{"formula": "Y4As2S3", "sg": "P-6m2", "xc": "DFT (PBEsol)", "shear modulus (Hill average) [GPa]": 32.11, "Young's modulus (Hill average) [GPa]": 83.49, "elastic constant C11 [GPa]": 116.7, "elastic constant C12 [GPa]": 61.34, "elastic constant C13 [GPa]": 34.33, "elastic constant C33 [GPa]": 133.5}
{"formula": "barium sodium sulfide BaNa2S2", "sg": "P-3m1, #164", "xc": "MACE-MPA-0 (machine-learned potential)", "shear modulus (Hill average) [GPa]": 22.52, "Young's modulus (Hill average) [GPa]": 55.91, "elastic constant C11 [GPa]": 67.68, "elastic constant C12 [GPa]": 22.19, "elastic constant C13 [GPa]": 22.57, "elastic constant C33 [GPa]": 55.66}
{"formula": "Nb2TaRe intermetallic", "sg": "P2/m, #10", "xc": "MACE-MPA-0 (machine-learned potential)", "shear modulus (Hill average) [GPa]": 78.58, "Young's modulus (Hill average) [GPa]": 213.7, "Poisson's ratio (Hill average)": 0.360, "longitudinal speed of sound in a polycrystal [km/s]": 5.186, "transverse speed of sound in a polycrystal [km/s]": 2.427, "elastic Debye temperature [K]": 315.1}
{"formula": "galena (lead sulfide)", "sg": "Fm-3m, #225", "case": "initially in the B1 phase", "xc": "DFT (PBEsol)", "shear modulus (Hill average) [GPa]": 33.25, "Young's modulus (Hill average) [GPa]": 84.28, "elastic constant C11 [GPa]": 149.6, "elastic constant C12 [GPa]": 15.85, "elastic constant C44 [GPa]": 19.98, "experiment": "shear modulus = 27.9 GPa (isotropic average of measured elastic constants), Young's modulus = 70.2 GPa (300 K, ultrasonic pulse-echo), C11 = 127 GPa (galena, single crystal, 298 K), C12 = 29.8 GPa (cubic), C44 = 24.8 GPa (cubic)"}